* PtTe2, sheet, +1.5% uniaxial strain along a shortest lattice vector: DFT (r2SCAN) EA 4.09 eV
* ZrMoN₂ (P6̄m2), (0001) in-plane biaxial strain of +0.75%: PET-MAD-S 1.6 (machine-learned potential) strain energy per atom 2.062 meV atom⁻¹, average in-plane normal stress (+ tensile, − compressive) 3.942 GPa
* ordered Hf₀.₅Zr₀.₅O₂ (Pc), -1.6% uniaxial strain parallel to [001]: SevenNet-0 (machine-learned potential) mean atomic volume 11.4 Å³ per atom
* ordered Sn₀.₅Ge₀.₅Te, 2D sheet: HSE06@PBE EA 3.59 eV
* TaOs₂Al (Fm3̄m): r2SCAN+rVV10 mean atomic volume 14.8 Å³ per atom
* ordered PbHf₀.₅Ti₀.₅O₃ (Pmm2): RPBE calculated energy gap 2.37 eV
* germanium monoselenide (Pnma), fixed GeS cell: hybrid DFT (HSE06) calculated energy gap 0.77 eV; vs experiment: unstrained GeSe (Pnma): band gap = 1.13 eV (single crystal, room-temperature absorption)
* La₂FeCoO₆ (P1̄): DFT-PBEsol (remark: doubtful: the gap is so narrow that the bands may be crossed or inverted) calculated energy gap 0.06 eV
* Si₂GeO₆ (C2), -3% biaxial strain in (001), no Poisson relaxation: DFT-PBEsol (remark: doubtful) hole effective mass (harmonic mean over directions) 4.016 m₀
* bismuth trisulfide (R3̄m), +2% uniaxial strain parallel to [112̄0]: CHGNet 0.3.0+D3(BJ) (machine-learned potential) mean atomic volume 25.2 Å³ per atom; vs experiment: unstrained Bi2S3 (Pnma): volume = 25.35 Å³/atom (diffraction)
* tetragonal BaTiO3 (P4mm), +2.4% biaxial strain in the (110) plane, other dimensions held: DFT-PBE strain energy per atom 11.88 meV atom⁻¹, average in-plane normal stress (+ tensile, − compressive) 5.584 GPa
* NaCsGeBr₆ (F4̄3m): DFT-PBEsol calculated E_g^dir 0.193 eV
* TaMoS₄ (P6̄m2): PBE+D3(BJ) (remark: without LO-TO splitting) top zone-centre optical mode 448 1/cm
* ScTaV₂Re₂ (Imm2), [001]–[010] shear strain: +1.12%: optB88-vdW DOS near E_F (about ±0.2 eV) 0.482 states/eV per atom, strain energy per atom 0.513 meV atom⁻¹, stress in shear 0.916 GPa
* barium nickel tetrafluoride (Cmc2₁), -0.75% uniaxial strain parallel to [100]: DFT-PBEsol cell length a 4.105 angstrom, cell parameter along the b axis 14.39 angstrom, lattice parameter c 5.788 angstrom, density 5.284 g/cm³, avg. NN distance r_NN 2.079 angstrom, d_min(Ba–first shell) 2.597 angstrom; vs experiment: BaNiF4 (Cmc21): a = 4.14 Å (on the paper's own axes)
* InBN₂ (R32), at 8 GPa: rev-vdW-DF2 mean atomic volume 11.5 Å³ per atom
* Ga6PAs5 (P3m1): SevenNet-l3i5 (machine-learned potential) incompressibility 62 GPa
* Pt₂PdNiSi₄ (Pm): AM05 DOS near E_F (about ±0.2 eV) 0.264 states/eV per atom
* Fe₃CoMnNi (P4mm), [001]–[110] shear strain: +3.6%: PET-OMat-S (machine-learned potential) strain energy per atom 9.378 meV atom⁻¹, stress in shear 5.440 GPa
* TaNbN (Cm), (001) in-plane biaxial strain of +3%: DFT-PBEsol largest Nb–ligand distance in the first coordination shell 2.181 angstrom, out-of-plane strain normal to (001) -2.431 %
* YNbO4 (Cmmm): hybrid DFT (HSE06) calculated energy gap 3.67 eV; vs experiment: YNbO4 (C2/c): band gap = 4.1 eV
* NaLiI6O16 (P-4): PET-OMat-S (machine-learned potential) mean atomic volume 16.3 Å³ per atom
* ScLuO₃ (P3m1), at 10 GPa: GW (G0W0 from PBE) (remark: doubtful: the result may have an error that comes from the set-up or the analysis) calculated energy gap 4.05 eV
* ordered AuCl₀.₅I₀.₅ (R3̄m): DFT-PBEsol formation enthalpy 0.12 eV per atom